crystal & symmetry & case & theory & volume [Å³/atom] & experiment \\
\hline
YTi$_2$Al$_6$ & P6/mmm, #191 & - & MS-B86bl & 17.8 & - \\
GaBiS & C2/m, #12 & - & BEEF-vdW & 30.4 & - \\
chalcopyrite copper gallium selenide & - & uniaxial strain ε = +0.8% along [100] & PBEsol & 21.5 & unstrained CuGaSe2 (I-42d): volume 21.76 Å³/atom (293 K, diffraction) \\
KRbRuO$_2$Cl$_4$ & I$\bar{4}$m2, #119 & - & SCAN+rVV10 & 23.4 & - \\
PdPtAgIn & I4/mmm, #139 & - & AM05 & 16.5 & - \\
CaAuGe & P$\bar{6}$m2, #187 & - & r2SCAN & 21.5 & CaAuGe (Pnma): volume 20.76 Å³/atom (diffraction) \\
BeHgS2 & Pmc21 & - & PET-OMat-S (machine-learned potential) & 19.8 & - \\
In$_2$AlPTe$_3$ & Cm, #8 & - & PET-OMat-S (machine-learned potential) & 31.9 & - \\
In$_7$NP$_6$ & I$\bar{4}$m2, #119 & - & LDA & 23.3 & - \\
RhAg & P$\bar{3}$m1, #164 & - & LDA & 14.6 & - \\
stannite CZGS & - & - & r2SCAN & 18.5 & - \\
ordered Sn$_{0.5}$Ge$_{0.25}$Si$_{0.25}$ & P$\bar{4}$m2, #115 & 2 GPa & r2SCAN & 27.1 & - \\
Co$_6$ZnGaGe$_4$ & P6/mmm, #191 & - & PBEsol & 13.4 & - \\
MgTiAu4 & Cmmm & - & PBEsol & 16.7 & - \\
Ti$_3$In & P4/mmm, #123 & - & r2SCAN & 18.3 & - \\
Lu3ScS3O4 & Amm2 & - & PBEsol & 15.1 & - \\
ordered Cs$_{0.5}$K$_{0.5}$Br & R$\bar{3}$m, #166 & 1 GPa & HSE06 & 40.2 & - \\
Mg$_2$Zr$_2$Hg & I4/mmm, #139 & - & OFR2 & 21.3 & - \\
PbBr2 & P42/mnm & - & PBEsol & 37.4 & PbBr2 (Pnma): volume 30.32 Å³/atom (diffraction) \\
EuPtSn2Si & I4mm & - & HISS & 22.7 & - \\
Rh$_5$Ni & P4/mmm, #123 & uniaxial strain ε = -1% along [001] & PBEsol & 13.0 & - \\
AlB$_3$As$_4$ & R3m, #160 & - & GFN1-xTB (tight binding) & 15.0 & - \\
ScAgCuIn & F-43m & - & BEEF-vdW & 18.6 & - \\
Rb$_2$LiIrI$_4$Br$_2$ & C2/m, #12 & - & vdW-DF2 & 37.5 & - \\
ZrAlGa2 & P4/mmm & - & SevenNet-l3i5 (machine-learned potential) & 17.3 & - \\
Cs2AgAuTiS4 & C222 & - & r2SCAN & 27.9 & - \\
SrGeNb$_2$O$_8$ & C2/m, #12 & -2% (001) biaxial strain & HSE06 & 14.9 & - \\
MoRh$_5$ & P$\bar{6}$2m, #189 & - & PET-OMAD-S (machine-learned potential) & 13.7 & - \\
Hf2TiC2 & R-3m & - & LDA & 13.3 & - \\
ZrSi2-type hafnium disilicide & - & 16 GPa & HSE06 & 14.7 & HfSi2 (Cmcm) at ambient pressure: volume 16.23 Å³/atom (diffraction) \\
Hf$_2$V$_3$Pt & R$\bar{3}$m, #166 & uniaxial strain ε = +0.75% along [0001] & PBEsol & 15.9 & - \\
fluorite CdF2 & Fm-3m & - & PET-MAD-S 1.6 (machine-learned potential) & 13.0 & volume 13.03 Å³/atom (diffraction) \\